First-principles data

We ran LDA on rock salt CdS in Fm-3m, cubic and found that its volume is 19.1 Å³ per atom. In experiments on CdS (F-43m), the volume is 24.81 Å³/atom (diffraction).
We ran LDA on inverse Heusler Fe2CoSi (+2% biaxial strain parallel to (001)) and found that its magnetic moment is 1.18 μB per atom. In experiments on unstrained Fe2CoSi (F-43m), the saturation moment per atom is 1.3 μB (polycrystal, 1.8 K, SQUID magnetometry).
When Hf3PbO in Cmcm (-1% biaxial strain in the (010) plane) is calculated with r2SCAN (remark: doubtful), the energy relative to the unstrained cell is 2.238 meV/atom.
When Mg4SnTe5 in Imm2, orthorhombic is calculated with PBEsol (remark: doubtful), the hole mass (harmonic mean over directions) is 1.271 m_e.
We ran PBEsol on Nb2NiAl3 in P63/mmc (+2.4% biaxial strain in the (10-10) plane) and found that its density of states within about 0.4 eV of the Fermi level is 0.528 states/eV per atom, its energy relative to the unstrained cell is 17.86 meV/atom and its mean in-plane stress, positive in tension is 8.007 GPa.
When MoSnS4 in Pmmn, orthorhombic is calculated with MACE-MPA-0 (machine-learned potential) (remark: doubtful: it includes the strain energy of another functional's geometry), the formation energy is -0.30 eV per atom.
When Lu3InC in Pm-3m, cubic is calculated with r2SCAN (remark: without LO-TO splitting), the highest zone-center phonon is 402 cm⁻¹.
We ran PET-OMat-S (machine-learned potential) on PtFeP2 in P2_1/m, monoclinic and found that its bulk modulus is 180 GPa.
When CsErCdSe3 in Cmcm, orthorhombic is calculated with PBEsol, the largest spin moment on one atom is 2.695 μB.
When CCl2F3I in Cmce, orthorhombic (uniaxial strain ∥ [001]: -1.2%) is calculated with HSE06+D3(BJ) (remark: doubtful), the electron effective mass is 3.68 electron masses.
We ran LDA on face-centered cubic Rh (-2% biaxial strain parallel to (110)) and found that its density of states within about 0.2 eV of the Fermi level is 1.273 states/eV per atom and its mean Fermi velocity is 6.198 10⁵ m/s.
When C2H4Sb4 in P2_1/c, monoclinic is calculated with rVV10, the density of states within about 0.4 eV of the Fermi level is 0.174 states/eV per atom.
When FePt4Pd4 in I4/mmm (on the lattice of FePt4Ni4) is calculated with PBEsol, the magnetic moment is 0.53 μB per atom.
When In2CoNiSn2 in R3m, rhombohedral is calculated with MACE-MPA-0 (machine-learned potential) (remark: without LO-TO splitting), the highest zone-center phonon is 188 cm⁻¹.
We ran r2SCAN on ordered Cd0.125Zn0.875O in P3m1, trigonal and found that its calculated band gap is 0.56 eV.
We ran rVV10 on Ta2Se5 in Pmmn and found that its electron effective mass is 0.62 electron masses.